Simulation summary

crystal & symmetry & system & method & remark & result & lab value \\
\hline
AlGa3N3Sb & No. 8 & - & DFT-r2SCAN & - & min. optical phonon freq. at Γ (imag. as negative) 115.5 cm-1 & - \\
ordered Mg0.5Zn0.5GeP2 & No. 82 & - & DFT-r2SCAN & - & calculated smallest valence-to-conduction band gap at the same k-point 1.686 eV & - \\
Zn6AuPdIr4 & No. 139 & - & DFT-PBEsol & - & aggregate shear-wave velocity VS 2.290 km/s; Debye temperature ΘD from the average sound velocity 319.6 K & - \\
LuBa2AsO6 & No. 225 & - & mBEEF & - & formation energy -2.85 eV per atom & - \\
Na2KP & No. 225 & - & RPA@r²SCAN & - & formation energy -0.42 eV per atom & - \\
Y2TeSeH2 & No. 187 & - & PET-OMat-S (machine-learned potential) & - & min. optical phonon freq. at Γ (imag. as negative) 117.3 cm-1 & - \\
D022-GaMn3 & No. 139 & - & DFT-PBEsol & - & net magnetic moment μ 0.40 μ_B/atom & saturation moment per atom = 0.25 μB (tetragonal D0_22, approximate value) \\
MoVSe4 & P-6m2 & - & SCAN & - & net magnetic moment μ 0.17 μ_B/atom & - \\
NbCaBa2O6 & No. 12 & -4.5% [100] uniaxial strain & DFT-PBEsol & without LO-TO splitting & highest-frequency Γ mode without LO–TO splitting 747 cm-1 & - \\
AuZr2P & No. 38 & - & AM05 & - & atomic volume 18.3 Å³ per atom & - \\
beta-Al2TiO5 & Cmcm & - & DFT-r2SCAN & - & atomic volume 10.1 Å³ per atom & - \\
TiZr2Zn & No. 123 & - & PBEsol+SOC & - & density of states within about 0.2 eV of the Fermi energy 1.248 states/eV per atom; avg. Fermi velocity vF 2.552 10⁵ m/s & - \\
Ni6VTiSc4 & No. 12 & at 15 gigapascals & HISS & - & calculated band-gap energy 0.00 eV & - \\
CdGeP2 & P-4m2 & - & vdW-DF-cx & - & atomic volume 22.4 Å³ per atom & CdGeP2 (I-42d): volume = 22.15 Å³/atom (diffraction) \\
ordered TiPtSn0.25Si0.75 & No. 121 & - & PET-OMAD-S (machine-learned potential) & - & atomic volume 17.3 Å³ per atom & - \\
TiS2Br2 & No. 12 & - & r²SCAN+D3(BJ)-ATM & doubtful & electron effective mass m* 2.65 m_e & - \\